ordered CuIn<sub>0.5</sub>Ga<sub>0.5</sub>O<sub>2</sub> (P-3m1)
functional: revPBE
remark: doubtful: the gap is so narrow that the bands may be inverted
hole conductivity effective mass (directional harmonic mean): 2.933 mₑ

bcc Fe (Im-3m), started as bcc
functional: revPBE
remark: doubtful: it includes the strain energy of another functional's geometry
energy with respect to the hexagonal close-packed structure: -138.4 meV/atom

Nb5Ge3 (I4/mcm), -4.5% biaxial strain in the (110) plane
functional: DFT (PBE)
density of states N(E) averaged over approximately E<sub>F</sub> ± 0.4 eV: 0.451 states/eV per atom
E(ε) − E(0): 82.77 meV/atom
avg. in-plane stress (+ = tension): -18.26 GPa

anti-Ruddlesden-Popper Ba4Sb2O (I4/mmm), +1.5% uniaxial strain along [110]
functional: DFT (PBE)
calculated band gap E<sub>g</sub>: 0.7 eV

ordered In<sub>0.125</sub>Ga<sub>0.875</sub>Te<sub>0.375</sub>Se<sub>0.625</sub> (P3m1)
functional: PET-MAD-S 1.6+D3(BJ) (machine-learned potential)
bulk elastic modulus: 29 GPa

TaZrSi<sub>2</sub> (R-3m), biaxial ε<sub>∥</sub> = -1%, (0001) plane
functional: DFT (PBEsol)
cell parameter a: 3.654 Å
c-axis lattice parameter: 18.31 Å
volumetric mass density: 7.727 g/cm^3
average nearest-neighbor distance: 2.581 Å
shortest Zr nearest-neighbour distance: 2.650 Å
longest Zr bond length in the first coordination shell: 2.650 Å

3R-MoSe2 (R3m), +0.75% biaxial strain in the (0001) plane
functional: rev-vdW-DF2
electron effective mass: 0.67 mₑ
experimental value: MoSe2 (1H monolayer, P63/mmc): electron mass 0.8 m_e (monolayer, temperature dependence of Shubnikov-de Haas oscillation amplitude)

niobium indium carbide MAX phase
functional: DFT (PBEsol)
density of states N(E) averaged over approximately E<sub>F</sub> ± 0.2 eV: 0.436 states/eV per atom

HfCrN<sub>2</sub> (P-6m2)
functional: LAK
density of states N(E) averaged over approximately E<sub>F</sub> ± 0.2 eV: 0.259 states/eV per atom
spin polarization around the Fermi energy: 62.99 %
largest atomic spin magnetic moment: 2.656 μ_B

MgReSbBi (I4/mmm), external pressure of 3 GPa
functional: DFT (PBEsol)
density of states N(E) averaged over approximately E<sub>F</sub> ± 0.2 eV: 0.792 states/eV per atom

Ga5P4As (Imm2)
functional: GFN1-xTB (tight binding)
θ<sub>D</sub> from elastic constants: 357.6 K

magnesia (Fm-3m)
functional: DFT (PBEsol)
remark: without LO-TO splitting
highest Γ-point phonon frequency: 393 cm^-1
experimental value: highest zone-centre phonon 396 cm⁻¹ (rocksalt, single crystal, 300 K, infrared spectroscopic ellipsometry)